First-principles data

Compound  Symmetry  System  Functional  Remark  Result  experiment
monoclinic Al$_{8}$P$_{3}$As$_{5}$  Cm  Cm order with 54% unlike pairs  PET-MAD-S 1.6 (machine-learned potential)  -  ΔH$_{f}$ -0.7 eV/atom  -
ZnMnSeS  P3m1  -  PBE  -  lattice constant a 4.010 angstrom; lattice parameter c 26.36 angstrom; mass per unit volume 4.186 g cm⁻³; avg. NN distance r$_{NN}$ 2.438 angstrom; minimum first-shell distance around Zn 2.363 angstrom; longest Zn–neighbour distance in the first coordination sphere 2.480 angstrom  -
B3 beryllium selenide  -  -  HSE06  -  computed E$_{gap}$ 3.6 eV  band gap 4.2 eV
NbWS4  Cm  -  r2SCAN+D3(BJ)  -  electronic density of states near the Fermi level (within about 0.2 eV) 0.408 states/eV per atom  -
AlB2-type VB2  P6/mmm  -  rSCAN  -  atomic volume 8 Å³ per atom  volume 7.93 Å³/atom (295 K, diffraction)
orthorhombic TiHfN$_{2}$  Pmmn  +3% biaxial strain in the (001) plane  PET-OMat-S (machine-learned potential)  -  atomic volume 11 Å³ per atom  -
orthorhombic PtIrSi$_{2}$  Pmn2$_{1}$  +0.5% uniaxial strain along [100]  r²SCAN  -  lattice constant a 3.563 angstrom; b-axis lattice constant 5.442 angstrom; lattice parameter c 6.035 angstrom; mass per unit volume 12.58 g cm⁻³; avg. NN distance r$_{NN}$ 2.400 angstrom; minimum first-shell distance around Pt 2.399 angstrom  -
tetragonal NbTaC$_{2}$  P4/mmm  -  r²SCAN  doubtful  electronic density of states near the Fermi level (within about 0.2 eV) 0.329 states/eV per atom  -
La-123 (La-123)  -  +1% biaxial strain in the (001) plane  r²SCAN  doubtful  E$_{strained}$ − E$_{unstrained}$ 2.039 meV atom⁻¹  -
orthorhombic Al$_{3}$PN$_{2}$  Cmc2$_{1}$  -  MACE-MPA-0 (machine-learned potential)  -  bulk elastic modulus 142 GPa  -
cubic gallium telluride  Pm-3m  -  PBE  -  mass per unit volume 6.482 g cm⁻³; avg. NN distance r$_{NN}$ 3.202 angstrom; lattice constant a 3.697 angstrom; average nearest-neighbor distance at the 8-coordinate Ga site 3.202 angstrom  GaTe (monoclinic, C2/m): density 5.44 g/cm³
orthorhombic W$_{2}$MoSe$_{9}$  Cmmm  -  PET-MAD-S 1.6 (machine-learned potential)  -  Voigt–Reuss–Hill shear modulus 23.53 GPa; VRH-averaged elastic modulus E 63.02 GPa  -
orthorhombic SnGeO$_{2}$  Imma  -  LDA  doubtful: it includes the strain energy of another functional's geometry  total energy with respect to the P4/nmm-ordered phase -2.079 meV atom⁻¹  -
monoclinic RbCsGe$_{2}$Cl$_{6}$  Pm  -  r²SCAN  -  computed E$_{gap}$ 4.0 eV  -
B2 rubidium chloride  -  -1% biaxial strain in the (110) plane  GLLB-SC  -  conduction-band effective mass 0.41 m_e  unstrained RbCl (phase not stated): electron mass 1.03 m_e (polaron mass, at 5 K or lower, cyclotron resonance)
ScAlO3  R3  -1.5% biaxial strain in the (0001) plane, other dimensions held  PBEsol  -  avg. NN distance r$_{NN}$ 1.912 angstrom; minimum first-shell distance around Sc 1.972 angstrom; longest Sc–neighbour distance in the first coordination sphere 2.193 angstrom  -
hexagonal AgCs$_{3}$O  P6$_{3}$/mmc  -2% biaxial strain in the (10-10) plane  PBEsol  without LO-TO splitting  highest-frequency Γ mode without LO–TO splitting 325 cm^-1  -
orthorhombic Ni$_{3}$Ir  Pmm2  -  PBE  -  magnetic moment 0.5 Bohr magnetons per atom  -
Ag3Cu3Sn2  Amm2  -  PBEsol  -  atomic volume 16 Å³ per atom  -
tetragonal RuZrSr$_{3}$O$_{7}$  I4mm  -  r2SCAN+D3(BJ)  -  magnetic moment 0.2 Bohr magnetons per atom  -
Cd3AlGaSnO8  Cm  +1% biaxial strain in the (010) plane  PBE  -  atomic volume 13 Å³ per atom  -
tungsten  -  -  PBEsol  -  atomic volume 16 Å³ per atom  volume 15.85 Å³/atom (diffraction)
alpha-silicon nitride  -  +1% biaxial strain in the (0001) plane  PBEsol  -  E$_{strained}$ − E$_{unstrained}$ 2.993 meV atom⁻¹; mean in-plane normal stress in the tension-positive convention 4.694 GPa  -
rhombohedral AlGaAsSb  R3m  +2% biaxial strain in the (10-10) plane  r2SCAN+D3(BJ)  -  E$_{strained}$ − E$_{unstrained}$ 8.214 meV atom⁻¹; mean in-plane normal stress in the tension-positive convention 2.612 GPa  -